NaH2PO4·2H2O (P212121): calculated and measured properties

Volume
- calculated, SevenNet-0 (machine-learned potential): 9.937 Å³/atom
- calculated, DFT (PBEsol): 9.507 Å³/atom
- calculated, DFT (r2SCAN): 9.45 Å³/atom
- expt.: 9.77 Å³/atom (diffraction)

Formation energy
- calculated, DFT (r2SCAN): -1.547 eV/atom
- expt.: -2128.4 kJ/mol for NaH2PO4(H2O)2, or -1.5757 eV/atom (formation enthalpy, 298 K)
- expt.: -2128 kJ/mol for NaH2PO4(H2O)2, or -1.575 eV/atom (formation enthalpy, 298 K)

Density
- calculated, DFT (r2SCAN): 1.96 g/cm³
- expt.: 1.91 g/cm³ (given as specific gravity)
- expt.: 1.915 g/cm³ (orthorhombic)